Simulation summary

HfSnS4 [P-3m1], on the lattice of HfTiS4
functional: GW (G0W0@PBEsol)
calculated minimum direct band gap: 2.027 eV

C10H8 (naphthalene) [P21/c, monoclinic]
functional: r2SCAN+D4
calculated minimum direct band gap: 3.337 eV
experiment: band gap = 5.5 eV (upper end of the quoted range of measured gaps)

inverse spinel Mg2TiO4 [Imma], -1.5% biaxial strain in the (001) plane
functional: GLLB-SC
calculated minimum direct band gap: 4.929 eV

MgLu2SiO6 [R-3]
functional: HSE06 hybrid DFT
calculated minimum direct band gap: 6.957 eV

YBrClI [P-1], -0.5% uniaxial strain along [010]
functional: HSE06+D3(BJ)
calculated minimum direct band gap: 3.543 eV

Pb2SrTe3 [P-3m1, trigonal], fixed SrCa2Te3 cell
functional: HSE06 hybrid DFT
calculated minimum direct band gap: 1.656 eV
median of the optical transition energies: 3.439 eV

Cs2Rb2Cu2PAs [Pm]
functional: HSE06 hybrid DFT
calculated minimum direct band gap: 1.679 eV

C14H14B2N2O12Pt [P-1, triclinic], pressure: 1.5 GPa
functional: rev-vdW-DF2
calculated minimum direct band gap: 1.386 eV